| Crystal | Symmetry | Functional | Result | expt. |
|---|---|---|---|---|
| monoclinic dicopper tin trisulfide | - | PBEsol | cell parameter a 6.595 Å; lattice constant b 11.42 Å; lattice parameter c 6.619 Å; theoretical density 4.840 g/cm3; average nearest-neighbor distance ⟨dNN⟩ 2.295 Å; β angle of the conventional unit cell 109.7 deg | a = 6.66, b = 11.54, c = 6.66 Å (powder, XRD, on the paper's own axes), density 4.708 g/cm³ (monoclinic, X-ray density) |
| IrCoSi (iridium cobalt silicide) | P4/nmm | WC | density of states N(E) averaged over approximately EF ± 0.4 eV 1.131 states/eV per atom | - |